SnNaP (space group R3m) by MACE-MPA-0 (machine-learned potential) -> bulk modulus 33 GPa
Pt3YP (space group P4mm), biaxially strained by -3% in the (001) plane by optB86b-vdW (remark: without LO-TO splitting) -> highest zone-center phonon 446 cm-1
Ca3S2Se (space group Immm) by DFT (LDA) -> theoretical smallest direct gap 2.467 eV
WVHf (space group P3m1) by DFT (r2SCAN) -> density 13.59 g/cm³, mean distance to the nearest neighbour 2.719 Å, lattice constant a 4.468 Å, lattice constant c 2.920 Å, mean distance from the Hf site to its 14 nearest neighbours 2.973 Å
Ge5Si3C6 (space group Cm) by DFT (PBEsol) -> density of states within about 0.4 eV of the Fermi level 0.103 states/eV per atom, shear modulus (Hill average) 92.54 GPa, Young's modulus (Hill average) 231.9 GPa, Poisson's ratio (Hill average) 0.253, Vickers hardness (empirical estimate) 13.97 GPa, longitudinal speed of sound in a polycrystal 7.595 km/s
CuAg2Pt3 (space group P-3m1) by DFT (r2SCAN) -> volume 15.2 Å³/atom
Ga3InTe10 (space group Cm) by DFT (LDA) -> hole mass (harmonic mean over directions) 0.821 m_e
RhPt3 (space group I4/mmm) by MACE-MPA-0 (machine-learned potential) -> volume 15.3 Å³/atom
Ir2Ru4CrTi (space group Cmmm) by revTPSS -> density of states within about 0.4 eV of the Fermi level 0.986 states/eV per atom
TaCs3SeTe3 (space group R3m) by PET-OMat-S (machine-learned potential) -> elastic constant C11 13.11 GPa, elastic constant C12 6.80 GPa, elastic constant C13 7.33 GPa, elastic constant C33 17.13 GPa, elastic constant C44 4.59 GPa
BaSr2Pb3Se6 (space group C2/m) by DFT (PBEsol) -> mean electronic relative permittivity 8.644, long-wavelength refractive index (mean over directions) 2.940
GaVF6 (space group R-3) by SCAN+rVV10 (remark: doubtful: it includes the strain energy of another functional's geometry) -> formation energy -3.11 eV/atom
AgPd2Sr2 (space group Immm) by MACE-MPA-0 (machine-learned potential) -> volume 25.3 Å³/atom
Mg2Cd4Se5Te (space group P3m1) by DFT (PBEsol) (remark: doubtful: the gap is so narrow that the bands may be inverted) -> hole mass (harmonic mean over directions) 0.268 m_e
rhombohedral molybdenum diboride by PBEsol+DMFT -> largest lasting moment of a d shell in the paramagnet 0.082 μB, largest instantaneous moment of a d shell 1.721 μB, mass enhancement of the quasiparticles 1.074
InZnSc2 (space group P4/mmm) by SevenNet-l3i5 (machine-learned potential) -> formation energy -0.42 eV/atom
Li2TlInI4 (space group P2/m) by DFT (PBEsol) -> formation energy -0.99 eV/atom
Y2Se3 (space group C2/c) by DFT (r2SCAN) -> static dielectric constant 16.5
TlK2AsBr6 (space group R3) by DFT (LDA) -> electron effective mass 0.40 m_e
Al3ZnLa (space group I-4m2) by DFT (LDA) -> volume 19.7 Å³/atom
SrAgIrGe2 (space group I-4m2) by DFT (PBEsol) -> lowest optical phonon at the zone centre (negative if imaginary) 73.64 cm⁻¹, resistivity from phonons at 300 K (in the basal plane) 25.91 μΩ cm, resistivity from phonons at 300 K (along c) 25.86 μΩ cm, electron-phonon coupling constant λ 0.450, electrons' mean free path at 300 K 5.840 nm
TlMn2AgTe4 (space group I-42m) by DFT (PBEsol) -> magnetic moment 0.00 μB/atom
SrBaLi2P2 (space group P-3m1) by N12 -> theoretical band gap 0.91 eV
WZnSe4 (space group C2/c) by r2SCAN+rVV10 -> volume 24.9 Å³/atom
Au2BaSiTe3Se (space group Cm), using the BaAg2SiTe3Se cell parameters by rev-vdW-DF2 -> density of states within about 0.2 eV of the Fermi level 0.056 states/eV per atom
LiIn3 (space group Pm-3m), using the In3Ga cell parameters by DFT (r2SCAN) -> Drude plasma energy (mean over directions) 8.720 eV, resistivity times mean free path, ρλ (mean over directions) 8.816 10⁻¹⁶ Ω m²
ZnHf5 (space group P-62m) by DFT (r2SCAN) -> lowest optical phonon at the zone centre (negative if imaginary) 69.33 cm⁻¹
Cs2MgH4 (space group I4/mmm), +1.6% uniaxial strain along [100] by AM05 -> volume 20.1 Å³/atom [observed: unstrained Cs2MgH4 (Pnma): volume 23.59 Å³/atom (diffraction)]
SrAsH (space group P21/m) by PET-OMat-S (machine-learned potential) -> bulk modulus 33 GPa
MoTiCN (space group I-4m2) by vdW-DF3-opt1 -> volume 9.9 Å³/atom
Mg2SeTe (space group R-3m), (0001)-plane biaxial strain: -2.4%, cell clamped out of plane by WC -> theoretical smallest direct gap 1.434 eV
TlK2RbCl4 (space group P2/m) by vdW-DF-cx -> electron effective mass 0.70 m_e